First-principles data

With HSE06, we obtain for the scandium indium yttrium antimonide Sc2In3YSb6 in P3m1, no. 156 a calculated energy gap of 0.00 eV. Calculations on Lu3Ru2Pt intermetallic in P4/mmm, no. 123 with LDA yield a calculated energy gap of 0.00 eV. With HSE06, we obtain for silicon dioxide (SiO2) in I4/m, no. 87 a calculated energy gap of 8.49 eV. Experimentally, SiO2 (phase not stated) has a band gap of 9.0 eV (indirect). With r²SCAN, we obtain for the barium lanthanum tantalum oxide Ba2LaTaO6 in C2/m, no. 12 (-1% [100] uniaxial strain) a calculated energy gap of 4.10 eV. Calculations on Ba4SnGe3O12 in P1, no. 1 with GLLB-SC yield a calculated energy gap of 5.91 eV. Calculations on the lanthanum bismuth arsenide La2BiAs in P4/mmm, no. 123 (external pressure of 1 GPa) with HSE06 yield a calculated energy gap of 0.00 eV. With HSE06, we obtain for Zr5Zn4Al intermetallic in P4/mmm, no. 123 (remark: doubtful: it relaxed to a cell whose proportions differ from the given one's by over 8%) a calculated energy gap of 0.00 eV. Calculations on CaGaSn intermetallic in P63/mmc, no. 194 (external pressure of 2 GPa) with r²SCAN yield a calculated energy gap of 0.00 eV. With TASK, we obtain for C6H4INO in P21 a calculated energy gap of 0.87 eV. Calculations on tungsten monocarbide (WC) in P63/mmc, no. 194 with BLYP yield a calculated energy gap of 0.00 eV. Experiment gives WC (P-6m2) a band gap of 0 eV (a metal, no gap). Calculations on C16H4Cl4N4 in P-1 (+1% biaxial strain in the (010) plane, other dimensions held) with rVV10 yield a calculated energy gap of 1.57 eV. Calculations on FrKMnF5 in Pmmm (+5.4% shear strain between [001] and [100]) with M05-2X yield a calculated energy gap of 9.50 eV. Calculations on C6H10Cl4N4Pt in P-1, no. 2 (external pressure of 0.5 GPa) with HISS yield a calculated energy gap of 4.71 eV. With r2SCAN+D3(BJ), we obtain for ordered ZrS1.5Se0.5 in Fmm2, no. 42 a calculated energy gap of 0.00 eV. With r²SCAN, we obtain for Ni3In intermetallic in P63/mmc, no. 194 (external pressure of 8 GPa) a calculated energy gap of 0.00 eV. Experiment gives Ni3In (P63/mmc) at ambient pressure a band gap of 0 eV (a metal, no gap). Calculations on Y2TaMoCSi2 in Cm, no. 8 (cell parameters taken from Y2CrMoCSi2) with HSE12+SOC yield a calculated energy gap of 0.00 eV. With HSE06, we obtain for Ba2UP2O10 in C2/m, no. 12 a calculated energy gap of 4.37 eV. Calculations on SnBiTe3 in R-3 with PBEsol+D3 yield a calculated energy gap of 0.00 eV. Calculations on PbCd2Se2Te in P3m1 (on the lattice of PbMg2Se2Te) with PBEsol yield a calculated energy gap of 0.00 eV. Calculations on BaTi2O5 in Pnma with HSE06 yield a calculated energy gap of 4.46 eV. In experiments on BaTi2O5 (C2), the band gap is 3.4 eV (single crystal, optical absorption edge). With PBEsol, we obtain for Al5InP2As4 in P3m1, no. 156 (+1% [1-100] uniaxial strain) a calculated energy gap of 0.66 eV. Calculations on VHf2SeS5 in Cm (at 3 GPa) with HSE06 (remark: doubtful) yield a calculated energy gap of 0.30 eV. Calculations on K6H2ClF3 in Cm, no. 8 with HSE06 yield a calculated energy gap of 4.59 eV. Calculations on Ti2Ir in Fd-3m (+2.4% biaxial strain in the (111) plane) with PBEsol yield a calculated energy gap of 0.00 eV.